* NbZrN2 in No. 156: WC density of states within about 0.4 eV of the Fermi energy 0.400 states/eV per atom
* CsOs2O6 in Fd-3m, at 6 GPa: DFT-r2SCAN density of states within about 0.4 eV of the Fermi energy 0.553 states/eV per atom
* SnTa3S6 in No. 193, (0001) biaxial strain, ε = -2%: revPBE density of states within about 0.4 eV of the Fermi energy 0.272 states/eV per atom
* ReWO6 in No. 51, +2% uniaxial strain parallel to [100]: DFT-PBEsol density of states within about 0.4 eV of the Fermi energy 0.136 states/eV per atom, elastic strain energy 3.908 meV atom⁻¹, applied uniaxial stress (σ > 0 for tension) 4.687 GPa
* MnP-type platinum silicide: DFT-PBEsol density of states within about 0.4 eV of the Fermi energy 0.256 states/eV per atom
* Nb2ZrN3 in No. 12: DFT-PBEsol density of states within about 0.4 eV of the Fermi energy 0.414 states/eV per atom
* ordered Nb0.25Ta0.75Co2 in No. 156: DFT (LDA) density of states within about 0.4 eV of the Fermi energy 1.388 states/eV per atom
* Ni3Pt2CoSi6 in No. 99, (001) biaxial strain, ε = -0.5%: DFT-PBEsol density of states within about 0.4 eV of the Fermi energy 0.294 states/eV per atom, elastic strain energy 0.630 meV atom⁻¹, average in-plane normal stress (+ tensile, − compressive) -1.609 GPa
* MgZn2-type Mg2Ba: DFT-PBE density of states within about 0.4 eV of the Fermi energy 0.856 states/eV per atom
* TaSTe in No. 216, lattice fixed to that of ReSTe: DFT-PBE (remark: doubtful) density of states within about 0.4 eV of the Fermi energy 0.640 states/eV per atom
* Ga3Mn6MgAs3 in No. 187, biaxially strained by +2.4% in the (0001) plane, cell otherwise fixed: DFT-PBE density of states within about 0.4 eV of the Fermi energy 0.575 states/eV per atom, spin polarization around the Fermi energy -20.43 %, maximum spin magnetic moment on a single atom 2.261 μ_B, elastic strain energy 14.13 meV atom⁻¹, average in-plane normal stress (+ tensile, − compressive) 6.103 GPa
* Mo10Ge3Si3 in Fmm2, -1.2% uniaxial strain along [100]: DFT-PBE density of states within about 0.4 eV of the Fermi energy 0.633 states/eV per atom, elastic strain energy 2.056 meV atom⁻¹, applied uniaxial stress (σ > 0 for tension) -3.688 GPa
* Si6C5Ge in No. 8: WC (remark: doubtful) density of states within about 0.4 eV of the Fermi energy 0.104 states/eV per atom
* Ru8CuAl7 in I4/mmm: DFT-r2SCAN density of states within about 0.4 eV of the Fermi energy 0.793 states/eV per atom
* antiperovskite GaFe3C, ferromagnetic order: DFT-r2SCAN density of states within about 0.4 eV of the Fermi energy 0.746 states/eV per atom, spin polarization around the Fermi energy -50.76 %, maximum spin magnetic moment on a single atom 2.025 μ_B
* manganese diboride in No. 191, (0001) biaxial strain, ε = -1.5%: DFT (LDA) density of states within about 0.4 eV of the Fermi energy 0.247 states/eV per atom, maximum spin magnetic moment on a single atom 2.371 μ_B [lab value: unstrained MnB2 (P6/mmm): ordered moment 2.6 μB (powder, for Mn, neutron diffraction)]
* MnFePtPd9 in P3m1: DFT-PBE density of states within about 0.4 eV of the Fermi energy 1.054 states/eV per atom, spin polarization around the Fermi energy -22.07 %, maximum spin magnetic moment on a single atom 3.982 μ_B
* RhIr3Mn4Si4 in No. 6, -1.6% uniaxial strain parallel to [010]: DFT-PBE density of states within about 0.4 eV of the Fermi energy 0.519 states/eV per atom, spin polarization around the Fermi energy -16.10 %, maximum spin magnetic moment on a single atom 3.384 μ_B, elastic strain energy 1.924 meV atom⁻¹, applied uniaxial stress (σ > 0 for tension) -2.759 GPa
* HfMoN2 in P-6, +3% uniaxial strain along [0001]: DFT-PBE density of states within about 0.4 eV of the Fermi energy 0.210 states/eV per atom, elastic strain energy 15.39 meV atom⁻¹, applied uniaxial stress (σ > 0 for tension) 13.65 GPa
* Si6Ge5Sn in No. 156, +1% uniaxial strain parallel to [0001]: DFT-PBEsol density of states within about 0.4 eV of the Fermi energy 0.085 states/eV per atom, elastic strain energy 1.007 meV atom⁻¹, applied uniaxial stress (σ > 0 for tension) 1.422 GPa
* CdMnTe2 in Pmmm: LAK (remark: doubtful) density of states within about 0.4 eV of the Fermi energy 0.128 states/eV per atom
* Fe3Li2TeO8 in No. 186: PBE+D2 density of states within about 0.4 eV of the Fermi energy 0.421 states/eV per atom, spin polarization around the Fermi energy -40.55 %, maximum spin magnetic moment on a single atom 3.560 μ_B
* Ta3Al3C5 in P63/mmc, on the lattice of Zr3Al3C5: DFT-PBE density of states within about 0.4 eV of the Fermi energy 0.299 states/eV per atom
* TaNbN2 in Pm, +2% uniaxial strain along [100], other dimensions held: rev-vdW-DF2 density of states within about 0.4 eV of the Fermi energy 0.139 states/eV per atom
* Al9WTi2 in No. 123, -2.4% uniaxial strain parallel to [001]: DFT-PBEsol density of states within about 0.4 eV of the Fermi energy 0.603 states/eV per atom
* Au2Ba3 in No. 148, at a pressure of 2 GPa: DFT-PBEsol density of states within about 0.4 eV of the Fermi energy 0.834 states/eV per atom
* La2Ni4Zn3Ge3 in P6/mmm, -2.4% biaxial strain in the (0001) plane: DFT-PBEsol density of states within about 0.4 eV of the Fermi energy 0.501 states/eV per atom, elastic strain energy 11.71 meV atom⁻¹, average in-plane normal stress (+ tensile, − compressive) -5.096 GPa
* HfZrTi2Ge4Si4 in C222, -0.75% uniaxial strain along [010]: optB88-vdW density of states within about 0.4 eV of the Fermi energy 0.360 states/eV per atom
* Zr3TiN2 in Pm, +1.2% biaxial strain in the (010) plane: rev-vdW-DF2 density of states within about 0.4 eV of the Fermi energy 0.540 states/eV per atom
* Bi2Y in No. 64, shear strain of +1.8% between the [001] and [100] directions: rSCAN density of states within about 0.4 eV of the Fermi energy 0.380 states/eV per atom
* Al5Mo in No. 182: TPSS density of states within about 0.4 eV of the Fermi energy 0.190 states/eV per atom
* TiV2NbO8 in Pm, +3% uniaxial strain along [001], other dimensions held: DFT (LDA) (remark: doubtful: a control may not isolate what it is meant to, or may not be quite as described) density of states within about 0.4 eV of the Fermi energy 0.360 states/eV per atom, spin polarization around the Fermi energy 43.18 %, maximum spin magnetic moment on a single atom 1.217 μ_B